Simulation summary

HfZrO4 (P-4m2) by PBEsol -> volume per atom 11.0 A^3/atom
Cd₂BaP₂ (P3̄m1), biaxial ε_∥ = +0.5%, (112̄0) plane by WC -> m_e* 0.06 mₑ
AlRuN (P4/nmm) by PBE -> DOS near E_F (about ±0.2 eV) 0.366 states/eV per atom
GaInSSe, two-dimensional crystal by HSE06@PBE (remark: doubtful) -> conduction band minimum below the vacuum level 3.59 eV
CdCa₂Ge (Fmmm), +2% uniaxial strain parallel to [001] by PBE -> volume per atom 26.1 A^3/atom
AlCdLuC₂ (P4̄m2) by PET-OMAD-S (machine-learned potential) -> ΔE_f 0.49 eV atom⁻¹
4H-SiC (P63mc), +1.5% biaxial strain in the (0001) plane by Tersoff (force field) -> strain energy E_s 8.347 meV/atom, direction-averaged in-plane stress σ_ip (positive for tension) 8.588 GPa
AlSc₅N₆ (C2/m) by PET-OMat-S (machine-learned potential) -> bulk modulus 198 GPa
GeAsSe, two-dimensional crystal, +2% in-plane uniaxial strain perpendicular to the shortest lattice vector by SevenNet-l3i5 (machine-learned potential) -> strain energy E_s 1.019 meV/atom, 2D uniaxial stress σ (positive in tension) 0.374 N/m
TlI, sheet, +6% biaxial strain in its plane by rev-vdW-DF2 -> conduction band minimum below the vacuum level 2.89 eV
YTaO4 (P-4m2) by LDA -> volume per atom 10.9 A^3/atom; vs experiment: YTaO4 (P2/c): volume = 12.25 Å³/atom (diffraction)
InI (Fm3̄m) by SCAN -> ΔE_f -0.60 eV atom⁻¹; vs experiment: InI (Cmcm): formation enthalpy = -27.8 kcal/mol, or -0.603 eV/atom (298 K)
GaAl3O6 (R-3) by r2SCAN+rVV10 -> theoretical energy band gap 5.53 eV; vs experiment: GaAl3O6 (alloy, R-3c): band gap = 7.88 eV (film, XPS energy-loss onset)
GaInSe₂ (I222) by mBJ -> hole conductivity effective mass (directional harmonic mean) 0.505 mₑ
Ni₂CoFe₃ (P4/mmm), biaxial ε_∥ = -1%, (001) plane by MEAM (force field) -> volume per atom 11.4 A^3/atom
L12 ZnPt₃ by PW91 -> Poisson's ratio (Voigt–Reuss–Hill average) 0.361, isotropic aggregate V_P 4.079 km s⁻¹, shear sound speed (polycrystalline) 1.903 km s⁻¹, Debye temperature from elastic constants 257.5 K
Mo2CuAl (P4/mmm) by r2SCAN -> DOS near E_F (about ±0.2 eV) 0.447 states/eV per atom, Fermi-surface average of v_F 6.124 10⁵ m/s
SiGe (Cm) by PBEsol -> ΔE_f 0.02 eV atom⁻¹
MgZnO2 (P3m1) by PBE0@PBE -> theoretical direct gap E_g,dir 4.461 eV; vs experiment: MgZnO2 (alloy, P63mc): band gap = 4.5 eV (film)
CuAg7O4 (R-3m), -2% biaxial strain in the (10-10) plane by PBE -> volume per atom 17.7 A^3/atom
cubic GeTe (Fm-3m) by LDA -> volume per atom 25.1 A^3/atom; vs experiment: volume = 26.81 Å³/atom (diffraction)
Zr₃Sr₂BaO₉ (P4/mmm) by PBEsol -> m_e* 0.49 mₑ
GaInO₃ (R3c), biaxial ε_∥ = +1.6%, (112̄0) plane by GW (G0W0@PBE) -> theoretical energy band gap 2.90 eV; vs experiment: unstrained GaInO3 (β-Ga2O3 type, C2/m): band gap = 3.3 eV (approximate)
Ga₄P₂AsSb (Pm), fixed In₄P₂AsSb cell by PBE -> bulk modulus 16 GPa